DFT results

We ran r2SCAN meta-GGA on Bi_Sn in Cs2SnCl2At2 (space group I4/mmm) (1 in 5) and found that its computed widest gap near the Fermi level is 1.503 eV and its computed gap between filled and empty levels is 0.000 eV.

When Zn_In (next to 4 As) in In5As3S3 (space group Pm) (1 in 15) is calculated with r²SCAN+D3(BJ), the computed widest gap near the Fermi level is 0.550 eV and the computed gap between filled and empty levels is 0.000 eV.

We ran RS-DDH on Rh_Cd in cinnabar-phase cadmium telluride (1 in 12) (remark: doubtful: the run may have ended in a false, metastable or unconverged electronic or spin state) and found that its computed widest gap near the Fermi level is 0.427 eV, its computed gap between filled and empty levels is 0.000 eV, its net spin moment of the cell is 0.004 μB and its largest spin moment on one atom is 0.005 μB. As measured, undoped CdTe (zincblende, F-43m) has a band gap of 1.43 eV (298 K).

When V_K⁰ (9-fold site) in KAs (space group P2_12_12_1) (32-atom cell) is calculated with r2SCAN meta-GGA, the computed widest gap near the Fermi level is 0.991 eV and the computed gap between filled and empty levels is 0.000 eV.

When ordered ZnS0.5Se0.375Te0.125 (space group Pmm2) is calculated with HSE06 hybrid DFT, the computed widest gap near the Fermi level is 1.941 eV and the computed gap between filled and empty levels is 1.941 eV.

We ran DD-RSH-CAM on Pb_Hg in Cd2HgTe3 (space group Cc) (1 in 6) and found that its computed widest gap near the Fermi level is 1.028 eV and its computed gap between filled and empty levels is 1.028 eV.

When ZrPt2S3Se3 (space group P3m1) is calculated with DD-RSH-CAM, the computed widest gap near the Fermi level is 0.671 eV and the computed gap between filled and empty levels is 0.671 eV.

We ran evGW0@PBEsol on Ruddlesden–Popper Sr3Ti2O7 (space group I4/mmm) and found that its computed widest gap near the Fermi level is 3.949 eV and its computed gap between filled and empty levels is 3.949 eV. As measured, it has a band gap of 3.44 eV (powder, 295 K, diffuse reflectance).